First-principles data

Ta3AlC2 in P63/mmc by optB88-vdW (remark: doubtful: it includes the strain energy of another functional's geometry) => E_f -0.66 eV/atom
A15 Mo3Ir, under biaxial strain of -1.5% in the (110) plane by DFT (r2SCAN) => cell volume per atom 15.2 Å3/atom
tetragonal C1 Si9 in #82, [100]–[001] shear strain: +1.5% by Tersoff (force field) => strain energy E_s 0.975 meV atom⁻¹, shear stress σ_s 1.203 GPa
orthorhombic Mg1 Mn1 Se1 Te1 in #25 by DFT-PBEsol (remark: not the ground state) => harmonic mean of the directional hole effective masses 0.334 m₀, G_VRH 12.30 GPa, E_VRH 33.85 GPa, maximum site-projected spin moment 4.167 Bohr magnetons, Poisson's ratio (Voigt–Reuss–Hill average) 0.376, longitudinal sound speed in the polycrystalline material 3.848 km s⁻¹
TiCo2Al in P4/mmm, +2% biaxial strain in the (110) plane by MACE-MPA-0 (machine-learned potential) => strain energy E_s 8.186 meV atom⁻¹, half-trace of the in-plane stress tensor (compression negative) 5.315 GPa
Be7Dy3Mn2 in R-3m by DFT-PBE => unit-cell parameter a 5.128 Å, length of lattice vector c 22.14 Å
BN in F-43m by r2SCAN+D3(BJ) => mean electronic dielectric constant ε_∞ 4.447, n_∞ (orientational average) 2.109, birefringence Δn (n_e − n_o) 0.000; vs expt.: electronic permittivity = 4.5, refractive index = 2.1 (300 K, infrared); BN (hexagonal layered (hBN), P63/mmc): size of the birefringence = 0.9 (single crystal, at 250 nm, optically negative, imaging spectroscopic ellipsometry)
wurtzite ZnS by r2SCAN+D4 => static dielectric constant κ 8.3; vs expt.: ZnS (sphalerite, F-43m): static permittivity = 8.32 (single crystal, clamped (constant strain))
trigonal Co1 O2 Zn1 in #156, under biaxial strain of +1.2% in the (0001) plane by rigid-ion Morse (force field) => cell volume per atom 11.9 Å3/atom
tetragonal Fe2 Ni1 in #139 by DFT (LDA) => density of states within about 0.2 eV of the Fermi energy 0.834 states/eV per atom, mean Fermi velocity ⟨v_F⟩ 3.488 10⁵ m/s, degree of spin polarisation around E_F -32.97 %, maximum site-projected spin moment 2.496 Bohr magnetons
orthorhombic Nb1 Si6 Ta2 in #21 by MACE-MPA-0 (machine-learned potential) => cell volume per atom 14.5 Å3/atom
hexagonal Mg1 P4 Rh6 in #187, +2% (0001) biaxial strain, out-of-plane dimension fixed by DFT (r2SCAN) => density of states within about 0.4 eV of the Fermi energy 0.451 states/eV per atom, strain energy E_s 16.01 meV atom⁻¹, half-trace of the in-plane stress tensor (compression negative) 9.114 GPa
tetragonal O2 Zr1 in #137, +1% strain applied along the [110] axis by DFT-PBEsol => calculated E_g (direct) 4.002 eV; vs expt.: O2 Zr1 (tetragonal, P42/nmc): smallest direct gap = 5.87 eV (film, nanostructure, 5 nm layers in Al2O3 nanolaminate, Al2O3 absorption subtracted, optical transmission and reflection)
monoclinic Nb1 Ta5 in #10, under biaxial strain of +1.5% in the (001) plane by DFT-PBEsol => cell volume per atom 17.9 Å3/atom
La2LuAlO6 in C2/m, -1.2% uniaxial strain along [010] by DFT (r2SCAN) => maximum distance from O to its first-shell neighbors 2.384 Å, mean lateral strain ε_lat 0.331 %
Al6P5As in P3m1 by rSCAN (remark: doubtful: the result may have an error that comes from the set-up or the analysis) => conduction-band effective mass 0.32 m₀
monoclinic Ga1 In1 N2 in #8, -4.5% strain applied along the [001] axis by GFN1-xTB (tight binding) => cell volume per atom 14.6 Å3/atom
Ag3Cl2Br in P-6m2 by GW (G₀W₀@PBE) => calculated electronic band gap 1.91 eV
cubic Te1 Zn1 in #216 by GW (G₀W₀@PBE) => calculated electronic band gap 1.75 eV; vs expt.: band gap = 2.25 eV (cubic, 300 K)
trigonal Ga1 In3 N4 in #156, under biaxial strain of +1% in the (0001) plane by DFT-PBEsol => unit-cell parameter a 3.482 Å, length of lattice vector c 11.16 Å, density 6.660 g/cc, mean nearest-neighbour distance 2.081 Å, shortest Ga nearest-neighbour distance 1.931 Å, maximum distance from Ga to its first-shell neighbors 2.082 Å
Mg2HgZnO4 in P4mm, +3.6% shear strain between [110] and [001] by DFT-PBE => mean nearest-neighbour distance 2.069 Å, shortest Mg nearest-neighbour distance 2.009 Å, maximum distance from Mg to its first-shell neighbors 2.148 Å
MgCdZnTe3 in P3m1, +0.5% biaxial strain in the (0001) plane by DFT-PBE => harmonic mean of the directional hole effective masses 0.226 m₀, strain energy E_s 0.350 meV atom⁻¹, half-trace of the in-plane stress tensor (compression negative) 0.336 GPa
hexagonal Ba1 Co2 Li9 in #191 by DFT-PBEsol => density 2.390 g/cc, mean nearest-neighbour distance 2.622 Å, unit-cell parameter a 9.297 Å, length of lattice vector c 2.949 Å, average distance from the Ba site to its 2 nearest neighbors 2.949 Å
HfTiV4H8 in I-4, at 16 GPa by LAK => density of states within about 0.4 eV of the Fermi energy 0.411 states/eV per atom